First-principles data

Ta₂Se (P4/nmm) by PBE -> atomic volume 20.3 Å³ per atom; vs measured: volume = 18.67 Å³/atom (diffraction)
YSeH (P-6m2) by PW91 -> atomic volume 16.7 Å³ per atom